{"formula": "AuS4V2", "sg": "Imm2, No. 44", "case": "(1 1 0)-oriented surface, t_film = 9.2 Å", "xc": "r2SCAN+SOC", "remark": "doubtful: it includes the strain energy of another functional's geometry", "surface energy σ [J m⁻²]": 0.96}
{"formula": "Ge2MgNa4Se6", "sg": "C2, No. 5", "xc": "HSE06", "ρ [g/cm3]": 3.842, "average nearest-neighbor distance [Å]": 2.581, "lattice parameter along the a axis [Å]": 7.756, "cell length b [Å]": 12.01, "lattice parameter c [Å]": 7.129, "lattice parameter β (conventional cell) [°]": 106.7, "experimental value": "a = 7.722, b = 11.994, c = 7.096 Å (on the paper's own axes)"}